LaSc (P4/mmm, no. 123), (001)-plane biaxial strain: -2% by PBEsol -> wavenumber of the lowest-lying optical phonon at the Brillouin zone centre (negative if imaginary) 154.0 1/cm
Li2ZnSnS4 (Pmn21) by HSE06@PBE -> theoretical electronic band gap 2.84 eV [observed: Li2ZnSnS4 (Pc): band gap 2.87 eV (powder, diffuse reflectance)]
Ga2AlP3 (P3m1, no. 156), under uniaxial strain of +1% in the [0001] direction by PBEsol -> atomic volume 20.3 Å³ per atom
MgLi2 (Fd-3m, no. 227), (001)-plane biaxial strain: +2% by r2SCAN -> atomic volume 20.5 Å³ per atom